Simulation summary

[vdW-DF] MnBi2Se2Te2 [#160], two-dimensional (2D) nanosheet, 2 layers thick (remark: doubtful): electron affinity χ = 3.70 eV
[RPBE] rhombohedral Bi2Se3, two-dimensional (2D) nanosheet, 3 layers thick: calculated minimum vertical band gap = 0.428 eV; vs lab value: Bi2Se3 (tetradymite-type layered, R-3m): optical gap = 0.52 eV (few layers, film, 6 layers, optical absorption)
[DFT (PBE)] Ga5AlPAs5 [#6]: unit-cell edge length a = 6.991 Å, b lattice parameter = 4.036 Å, c lattice constant = 9.874 Å
[HSE06@PBE] B3C6PN2 [#1], O at the N position (O_N) (site 2 of 2), substitution level 1/8: calculated ε(lowest unoccupied) − ε(highest occupied) = 1.224 eV, total magnetization of the cell = 1 Bohr magnetons, maximum local spin moment = 0.200 Bohr magnetons
[hybrid DFT (HSE06)] Ba2HfZrO6 [P4/mmm]: calculated largest spacing between adjacent energy levels near the Fermi level = 4.867 eV, calculated ε(lowest unoccupied) − ε(highest occupied) = 4.867 eV
[DFT (PBEsol)] B2 VFe, (110) surface, d_slab = 16.1 Å: N(E) within ~0.2 eV of EF = 1.189 states/eV per atom, spin polarisation of the electronic states near the Fermi level = 49.54 %, maximum local spin moment = 0.947 Bohr magnetons
[DFT (PBEsol)] BC8 C, substitutional Ga atom (Ga_C), substitution level 1/32: substitution energy E_sub = 6.32 eV
[DFT (r2SCAN)] TaWMo3 [#8], (010) surface, d_slab = 4.5 Å: N(E) within ~0.2 eV of EF = 1.052 states/eV per atom
[DFT (PBE)] Ni2GeSi [P21/m], (010) surface, 6.8 Å film: E_surf = 1.58 J/m2
[DFT (PBEsol)] Ga4TaNb3O16 [#121]: calculated band gap Eg = 1.83 eV
[DFT (PBEsol)] La2OS2 [P21/c]: electron band mass = 1.27 m_0
[HSE06@PBE] InGaAlSb3 [#44], (100) surface, d_slab = 8.9 Å: electron affinity χ = 3.70 eV
[DFT (LDA)] WMoGe2, film, in (10-10) orientation,, ~8 Å thick, outermost Ge replaced by P: N(E) within ~0.2 eV of EF = 0.799 states/eV per atom
[DFT (r2SCAN)] In2GaAlP4 [R3m], neutral P-on-Ga antisite, 32-atom cell (remark: doubtful): total magnetization of the cell = 0.187 Bohr magnetons, maximum local spin moment = 0.025 Bohr magnetons
[DFT (PBE)] InAlSn4P2 [#187]: volume per atom = 24.7 Å³ per atom
[SevenNet-0 (machine-learned potential)] Y4TaSbNb2O16 [#5]: volume per atom = 12.7 Å³ per atom
[Stillinger-Weber (force field)] Hg2ZnTe3 [Imm2], (100) surface, 9.1 Å film: E_surf = 0.51 J/m2
[PET-OMat-S (machine-learned potential)] GeSiC2 [P-4m2], In substituting for Ge, 1 in 8: substitution energy E_sub = 2.42 eV
[DFT (PBEsol)] Ag2CeYSe4 [C2/m], neutral Se vacancy (next to 3 Ag, 1 Ce and 2 Y), 32-atom cell: average outward breathing displacement of the defect's nearest neighbours = -0.537 Å, maximum host-atom displacement = 1.434 Å
[DFT (PBE)] Sr2CuO4 [#139], (001) surface, d_slab = 12.1 Å: work function Φ = 3.42 eV
[DFT (PBEsol)] vacancy-ordered double perovskite Rb2SnCl6 [Fm-3m], Bi substituting for Sn, 1 in 4: total magnetization of the cell = 0.995 Bohr magnetons, maximum local spin moment = 0.129 Bohr magnetons
[revPBE] α-MnS, (001) surface, d_slab = 20.4 Å (remark: not the ground state): net magnetization = 2.33 μB per atom
[SevenNet-0 (machine-learned potential)] Pt2Ga3 [P-3m1], Au substituting for Pt, 1 in 12: substitution energy E_sub = 1.00 eV
[DFT (PBEsol)] GeSiO4 [#113]: volume per atom = 8.6 Å³ per atom
[DFT (PBE)] In4Ga4Se5S3, two-dimensional (2D) nanosheet: calculated band gap Eg = 1.59 eV
[DFT (PBE)] Li4TaNb3O12 [R3] (remark: doubtful): electron band mass = 1.28 m_0
[DFT (PBEsol)] In2GaP3 [#119], (001) biaxial strain ε∥ = -1%, ordered-cell indexing: unit-cell edge length a = 4.005 Å, c lattice constant = 17.45 Å
[MACE-MPA-0 (machine-learned potential)] HfZrTi2Mo2N6 [#6]: incompressibility = 244 GPa
[HSE06@PBE] ST12 Ge, (001) surface, 7.1 Å layer with hydrogen surface passivation: electron affinity χ = 3.46 eV
[DFT (r2SCAN)] Pa3Sb4 [#220], La at the Pa position (La_Pa), substitution level 1/12: N(E) within ~0.4 eV of EF = 2.151 states/eV per atom
[DFT (PBEsol)] PdNi3Ge2Si2 [Pm], neutral Pd vacancy, 32-atom cell: N(E) within ~0.4 eV of EF = 0.314 states/eV per atom
[PBE+D3(BJ)] TiPd2Te4Se2 [P3m1], sheet, 1 layer: N(E) within ~0.2 eV of EF = 0.537 states/eV per atom